According to rVV10, Cu2MoBr6 (copper molybdenum bromide) (R-3) (+1.2% biaxial strain in the (0001) plane) has a density of states within about 0.2 eV of the Fermi level of 0.547 states/eV per atom, a spin polarisation near the Fermi level of 97.84 %, a largest spin moment on one atom of 1.798 μB, an energy relative to the unstrained cell of 1.476 meV/atom and a mean in-plane stress, positive in tension of 0.705 GPa.
At the AM05 level, Co2PdSn4 (R-3m) (+2.25% biaxial strain in the (0001) plane, other dimensions held) shows a density of states within about 0.2 eV of the Fermi level of 0.680 states/eV per atom.
When Ir (Fm-3m) is measured, the product of resistivity and mean free path is 3.8 10⁻¹⁶ Ω m² (film, 295 K, by Fuchs' model, Fuchs-Sondheimer fit of resistivity against thickness). At the r2SCAN+rVV10 level, fcc Ir (+1.6% uniaxial strain along [110]) shows a density of states within about 0.2 eV of the Fermi level of 0.901 states/eV per atom, a mean Fermi velocity of 7.955 10⁵ m/s, a Drude plasma energy (mean over directions) of 10.66 eV, a resistivity times mean free path, ρλ (mean over directions) of 3.744 10⁻¹⁶ Ω m², an energy relative to the unstrained cell of 6.519 meV/atom and a uniaxial stress, positive in tension of 9.135 GPa.
According to optPBE-vdW, TiV3C2P2 (P3m1) has a density of states within about 0.2 eV of the Fermi level of 0.391 states/eV per atom.
According to optB88-vdW, intermetallic Sr2Pd3In (R-3m) has a density of states within about 0.2 eV of the Fermi level of 0.438 states/eV per atom.
At the r2SCAN level, intermetallic Mg6PtAg (I4/mmm) shows a density of states within about 0.2 eV of the Fermi level of 0.263 states/eV per atom.
According to LAK, SiSn (R-3m) has a density of states within about 0.2 eV of the Fermi level of 0.153 states/eV per atom and a mean Fermi velocity of 4.416 10⁵ m/s.
At the SCAN level, intermetallic TiW2Al2 (P4/mbm) shows a density of states within about 0.2 eV of the Fermi level of 0.318 states/eV per atom.
According to PBEsol, intermetallic Cu2RhAl3 (Cmmm) has a density of states within about 0.2 eV of the Fermi level of 0.229 states/eV per atom, a shear modulus (Hill average) of 70.05 GPa, a Young's modulus (Hill average) of 183.1 GPa, a Poisson's ratio (Hill average) of 0.307, a longitudinal speed of sound in a polycrystal of 6.157 km/s and a transverse speed of sound in a polycrystal of 3.250 km/s.
According to BEEF-vdW, Nb2GaAl3 (R-3m) (at 9 GPa) has a density of states within about 0.2 eV of the Fermi level of 0.557 states/eV per atom.
According to PBEsol, KTlSi (P-6m2) has a density of states within about 0.2 eV of the Fermi level of 0.118 states/eV per atom, a shear modulus (Hill average) of 16.13 GPa, a Young's modulus (Hill average) of 40.03 GPa, an elastic constant C11 of 81.33 GPa, an elastic constant C12 of 29.18 GPa and an elastic constant C13 of 3.65 GPa.
At the SCAN level, C15 NbCr2 (+1.2% uniaxial strain along [110]) shows a density of states within about 0.2 eV of the Fermi level of 1.059 states/eV per atom.
At the r2SCAN+D3(BJ)-ATM+SOC level, In3Te4 (indium telluride) (R-3m) (-0.75% uniaxial strain along [1-100]) shows a density of states within about 0.2 eV of the Fermi level of 0.201 states/eV per atom.
At the vdW-DF-cx level, LaIrGe (lanthanum iridium germanide) (I41md) shows a density of states within about 0.2 eV of the Fermi level of 0.508 states/eV per atom.
According to LDA, CoNi5 (P-62m) has a density of states within about 0.2 eV of the Fermi level of 1.557 states/eV per atom, a spin polarisation near the Fermi level of -79.20 % and a largest spin moment on one atom of 1.708 μB.
According to HSE06, intermetallic HfRuRhIn (F-43m) has a density of states within about 0.2 eV of the Fermi level of 0.080 states/eV per atom.
According to PBEsol+SOC, intermetallic YTi2Fe3 (P4/mmm) has a density of states within about 0.2 eV of the Fermi level of 0.834 states/eV per atom.
At the LDA level, HfC2 (P6/mmm) shows a density of states within about 0.2 eV of the Fermi level of 0.280 states/eV per atom and a mean Fermi velocity of 8.550 10⁵ m/s.
According to PBEsol, CaMgZnAl (F-43m) (at 1.5 GPa) has a density of states within about 0.2 eV of the Fermi level of 0.299 states/eV per atom and a mean Fermi velocity of 9.257 10⁵ m/s.
According to TM, CoNi2Si6 (cobalt nickel silicide) (P-3m1) has a density of states within about 0.2 eV of the Fermi level of 0.156 states/eV per atom.
At the r2SCAN+rVV10 level, Pd2Si3 (palladium silicide) (P63/mmc) (-1.2% uniaxial strain along [0001]) shows a density of states within about 0.2 eV of the Fermi level of 0.252 states/eV per atom, an energy relative to the unstrained cell of 1.342 meV/atom and a uniaxial stress, positive in tension of -2.414 GPa.
At the SCAN level, Au2In2BiSb (gold indium bismuth antimonide) (R3m) shows a density of states within about 0.2 eV of the Fermi level of 0.380 states/eV per atom.
According to r2SCAN, intermetallic TiRh5 (Cmmm) (at 10 GPa) has a density of states within about 0.2 eV of the Fermi level of 0.976 states/eV per atom.
At the r2SCAN+SOC level, intermetallic SrNiAuCd (R3m) (+4.5% biaxial strain in the (11-20) plane, other dimensions held) shows a density of states within about 0.2 eV of the Fermi level of 0.487 states/eV per atom and a mean Fermi velocity of 5.207 10⁵ m/s.
At the BEEF-vdW level, intermetallic CaZnGa2Al (I-4m2) (+3% biaxial strain in the (001) plane) shows a density of states within about 0.2 eV of the Fermi level of 0.273 states/eV per atom and a mean in-plane stress, positive in tension of 2.912 GPa.
At the r2SCAN level, LaCoBN (P4/nmm) shows a density of states within about 0.2 eV of the Fermi level of 0.213 states/eV per atom, a shear modulus (Hill average) of 79.13 GPa, a Young's modulus (Hill average) of 205.9 GPa, an elastic constant C11 of 260.1 GPa, an elastic constant C12 of 140.9 GPa and an elastic constant C13 of 118.3 GPa.
According to LDA, Ge2Si5C (Pmm2) has a density of states within about 0.2 eV of the Fermi level of 0.056 states/eV per atom.
At the PBEsol level, Sc2HfInC (scandium hafnium indium carbide) (P4/mmm) (+1.5% uniaxial strain along [110], other dimensions held) shows a density of states within about 0.2 eV of the Fermi level of 0.413 states/eV per atom, an energy relative to the unstrained cell of 2.856 meV/atom and a uniaxial stress, positive in tension of 3.308 GPa.
At the TASK level, Pb5Si3 (lead silicide) (Amm2) shows a density of states within about 0.2 eV of the Fermi level of 0.387 states/eV per atom.
At the r2SCAN level, intermetallic MgHfCu2 (P4/mmm) shows a density of states within about 0.2 eV of the Fermi level of 0.610 states/eV per atom, a mean Fermi velocity of 4.716 10⁵ m/s, a Drude plasma energy (mean over directions) of 5.502 eV, a Drude plasma energy (in the basal plane) of 5.425 eV, a Drude plasma energy (along c) of 5.654 eV and a resistivity times mean free path, ρλ (mean over directions) of 9.808 10⁻¹⁶ Ω m².
According to r2SCAN, Hf3TaO (Pm-3m) (+3% uniaxial strain along [110]) has a density of states within about 0.2 eV of the Fermi level of 0.454 states/eV per atom, an energy relative to the unstrained cell of 10.50 meV/atom and a uniaxial stress, positive in tension of 6.393 GPa.
At the LDA level, YIrPO (P4/nmm) shows a density of states within about 0.2 eV of the Fermi level of 0.237 states/eV per atom.